DFT results

formula	symmetry	system	method	remark	ω_max(Γ) [cm-1]	expt.
Sn5C3	P-43m	-	BLYP	without LO-TO splitting	426	-
NaCl	-	at the lattice parameters of NaBr	PBE	without LO-TO splitting	74	unstrained NaCl (NaCl structure, Fm-3m): zone-centre TO phonon = 161 cm⁻¹ (298 K, IR reflectivity analysis)
antifluorite Rb2O	-	-	SevenNet-0 (machine-learned potential)	without LO-TO splitting	130	-
TiSi	Cmmm	-0.8% uniaxial strain along [001]	PET-MAD-S 1.6 (machine-learned potential)	without LO-TO splitting	371	-
BN	P-6m2	-	r²SCAN+rVV10	without LO-TO splitting	1367	BN (hexagonal, AA' stacking, P63/mmc): highest zone-centre phonon = 1367 cm⁻¹ (infrared spectroscopy)
LaScB2S6	R-3	-	PET-OMat-S+D3(BJ) (machine-learned potential)	without LO-TO splitting	828	-
NbV	Cmmm	+2.4% isotropic strain within the (010) plane	PBE	without LO-TO splitting	208	-
VNi3Si8	Cmmm	-	PET-OMat-S (machine-learned potential)	without LO-TO splitting	415	-
TaNbP2	Imm2	+1% isotropic strain within the (010) plane	PET-OMat-S (machine-learned potential)	without LO-TO splitting	378	-
Al3InN4	Pm-3m	uniaxial [110] strain of -3%	LDA	without LO-TO splitting	810	-
WSTe	-	sheet, -0.5% biaxial strain in its plane	PBE	without LO-TO splitting	386	-
PdIn2Sn2	I4mm	-	PBEsol	without LO-TO splitting	131	-